## Fe5Pt (001) surface [Cmmm, #65]
DFT (r2SCAN) results
E_ads(O) from r2SCAN: -1.251 eV

## AgInTe2 [I-42d, #122]
DFT (r2SCAN) results
computed band gap: 0.6 eV
experiment: band gap 1.03 eV